Simulation summary

Calculations on the (001) face of monoclinic germanium dioxide (d_slab = 9.6 Å) with r2SCAN meta-GGA yield a calculated bandgap energy of 2.78 eV. In the lab, bulk GeO2 (rutile, P42/mnm) shows a band gap of 4.68 eV.

Calculations on Na2RaSnSe4 [I-42m, #121] with DD-r²SCANH yield a calculated bandgap energy of 3.35 eV.

Calculations on the (100) face of CsKPdH4 [I-4m2, #119] (d_slab = 12.1 Å) with HSE06 hybrid DFT yield a calculated bandgap energy of 3.76 eV.

With HSE06 hybrid DFT, we obtain for a slab model of the (10-10) surface of LaRuZn (film thickness ~12 Å, plane indexed on the ordered lattice, Y replacing the outermost La atoms) a calculated bandgap energy of 0.00 eV.

With AM05, we obtain for a slab model of the (001) surface of Ag8Cu (approximately 11 Å thick, {311} in cubic notation, with gold replacing the outermost silver) a calculated bandgap energy of 0.00 eV.

Calculations on Au4Cu2Li2Zn [C2/m] with DFT (PBEsol) yield a calculated bandgap energy of 0.00 eV.

Calculations on the (111) face of Mg2Sc6N [Fm-3m, #225] (d_slab = 15.7 Å) with HISS yield a calculated bandgap energy of 0.00 eV.

With r2SCAN meta-GGA, we obtain for a slab model of the (001) surface of Cr2ZrS4 (around 11 Å in thickness, indices relative to the ordered structure's axes) a calculated bandgap energy of 0.00 eV.

Calculations on the (101) face of Hf4NbZn5 [P4/mmm, #123] (d_slab = 9.8 Å) with BEEF-vdW yield a calculated bandgap energy of 0.00 eV.

Calculations on LaCuGa6 [P4/mmm, #123] with BEEF-vdW yield a calculated bandgap energy of 0.00 eV.

With HSE12s, we obtain for the (010) face of YNiZn3 [P21/m, #11] (d_slab = 8.0 Å) a calculated bandgap energy of 0.00 eV.

Calculations on a slab model of the (110) surface of TiRu2Ni3Al4 (~8 Å thick) with HSE12s yield a calculated bandgap energy of 0.00 eV.

With DFT (PBEsol), we obtain for MoPd3 [R-3m, #166] a calculated bandgap energy of 0.00 eV.

Calculations on the (10-10) face of CaPd2Sn [P63/mmc, #194] (d_slab = 3.9 Å) with HSE12 yield a calculated bandgap energy of 0.00 eV.

With r²SCAN+rVV10, we obtain for the (110) face of magnesium acetylide (MgC2) [P42/mnm, #136] (d_slab = 13.9 Å) a calculated bandgap energy of 2.62 eV.

Calculations on Pb4SnS5 [C2/m, #12] with DFT-LDA (remark: doubtful: the gap is so narrow that the bands may be crossed or inverted) yield a calculated bandgap energy of 0.04 eV. As measured, Pb0.8Sn0.2S (alloy, Pnma) has a band gap of 1.22 eV (295 K, diffuse reflectance).